First-principles data

Sn3V2Se10 (P-3m1, no. 164), under an applied pressure of 2 GPa by rVV10 -> volume 24 Å³/atom
B8 magnesium telluride by r2SCAN -> volume 26 Å³/atom; vs experimental value: MgTe (P63mc): volume 33.00 Å³/atom (diffraction)